compound  space group  case  method  remark  result  experimental value
PbTiO3  Imma  -  PBEsol+U  -  Γ-point frequency of the computational cell's topmost phonon branch 755.8 1/cm  -
Li<sub>2</sub>Hg<sub>2</sub>PSb  R3m  -1.5% uniaxial strain along [1-100], other dimensions held  r2SCAN meta-GGA  -  lowest optical phonon frequency at Γ (imaginary shown as negative) 27.71 1/cm  -
NaAlS2  R-3m  -  r2SCAN meta-GGA  -  mean phonon thermal conductivity κ<sub>ph</sub> at a temperature of 300 K 6.334 W m-1 K-1; 300 K lattice thermal conductivity (LTC) transverse to the c axis 7.912 W m-1 K-1; c-axis phonon thermal conductivity κ<sub>ph</sub> at T = 300 K 3.177 W m-1 K-1; orientation-averaged phonon thermal conductivity at 300 K for isotopically pure material 6.364 W m-1 K-1  -
Ir<sub>2</sub>Hg<sub>5</sub>  C2/m  on the lattice of Ir2Ag5  HISS  -  density of states within about 0.2 eV of the Fermi energy 0.408 states/eV per atom  -
InPS  P21/m  -  DFT (PBEsol)  without LO-TO splitting  ω<sub>max</sub>(Γ) 371 1/cm  -
SrGeNb<sub>2</sub>O<sub>8</sub>  C2/m  -1% biaxial strain in the (001) plane  HSE06 hybrid DFT  -  longest Ge bond length in the first coordination shell 1.901 angstrom; relative change in the (001) interplanar spacing 0.744 %  -
SrAg<sub>5</sub>  P6/mmm  -3% biaxial strain in the (11-20) plane  DFT (PBEsol)  without LO-TO splitting  ω<sub>max</sub>(Γ) 212 1/cm  -
ZrWAg  P4/nmm  -  HSE06 hybrid DFT  -  calculated VBM–CBM gap 0.0 eV  -
Co<sub>3</sub>PtN  Pm-3m  -2% biaxial strain in the (001) plane  r2SCAN meta-GGA  -  density of states within about 0.2 eV of the Fermi energy 0.753 states/eV per atom; degree of spin polarisation around E<sub>F</sub> -79.36 %; highest spin magnetic moment among all atomic sites 1.790 Bohr magnetons; E<sub>strain</sub> 12.29 meV per atom; average of the two in-plane principal stresses (tension taken as positive) -9.420 GPa  -
Ta<sub>4</sub>GaSi  I422  -  DFT (PBEsol)  -  single-crystal elastic constant C33 353.7 GPa; single-crystal elastic constant C44 153.4 GPa; directionally averaged bare plasma frequency 3.704 eV; Drude ħω_p (ab-plane component) 2.827 eV; c-axis Drude plasma frequency 5.017 eV; (ρλ)_avg over directions 14.94 10⁻¹⁶ Ω m²  -
In<sub>4</sub>N<sub>3</sub>P  P3m1  -  r2SCAN meta-GGA  -  density of states within about 0.2 eV of the Fermi energy 0.077 states/eV per atom  -
Ba<sub>2</sub>ZnIn<sub>3</sub>  Cm  -  PET-MAD-S 1.6 (machine-learned potential)  -  B<sub>0</sub> 32 GPa  -
Sr<sub>3</sub>SSe<sub>2</sub>  P-3m1  -  DFT-LDA  -  harmonic average of the effective mass of holes over crystal directions 0.449 m_e; polycrystalline shear modulus in the Voigt-Reuss-Hill approximation 32.97 GPa; modulus of elasticity (Hill average) 81.87 GPa; single-crystal elastic constant C11 94.10 GPa; single-crystal elastic constant C12 27.08 GPa  -
Ru<sub>2</sub>PtGa<sub>4</sub>  I4/mmm  -  HSE06 hybrid DFT  -  density of states within about 0.2 eV of the Fermi energy 0.282 states/eV per atom; polycrystalline shear modulus in the Voigt-Reuss-Hill approximation 83.31 GPa; modulus of elasticity (Hill average) 217.0 GPa; single-crystal elastic constant C11 281.1 GPa; single-crystal elastic constant C12 127.2 GPa; single-crystal elastic constant C13 136.1 GPa  -
VMoC  P31m  -  PET-OMat-S (machine-learned potential)  -  heat of formation -0.4 eV per atom  -
Zr<sub>3</sub>NbN<sub>2</sub>  Amm2  -  TPSS  -  density of states within about 0.2 eV of the Fermi energy 0.430 states/eV per atom  -
AgPb2Br5  C2/c  at 1.5 GPa  optB86b-vdW  -  calculated minimum direct band gap 1.855 eV  -
Ti2PtRuSi2  Pmn21  -  WC  -  density of states within about 0.4 eV of the Fermi energy 0.675 states/eV per atom  -
As<sub>4</sub>SO<sub>3</sub>  P1  -  rVV10  doubtful: the cell and its end members may not have kept one structure  ΔH<sub>mix</sub> relative to AsS (C2/m) and AsO (C2/m) 34.79 meV per atom  -
Sr2CuSi  R3m  -  HSE06 hybrid DFT  doubtful  average electron speed at the Fermi level 4.062 10⁵ m/s  -
NiIn<sub>6</sub>  P4/mmm  -  DFT (PBEsol)  -  mean atomic volume 23 Å³ per atom  -
GaAl<sub>4</sub>Sb<sub>2</sub>As<sub>3</sub>  R3m  -  PET-OMat-S (machine-learned potential)  without LO-TO splitting  ω<sub>max</sub>(Γ) 362 1/cm  -
ceria (CeO<sub>2</sub>)  Fm-3m  -2.4% biaxial strain in the (001) plane  HSEsol  -  calculated minimum direct band gap 3.831 eV  unstrained CeO2 (cubic fluorite, Fm-3m): smallest direct gap = 3.27 eV (powder, UV-vis absorption)
Zn<sub>2</sub>SnTe<sub>2</sub>Se<sub>2</sub>  P2  -  PET-MAD-S 1.6 (machine-learned potential)  -  lowest optical phonon frequency at Γ (imaginary shown as negative) 56.89 1/cm  -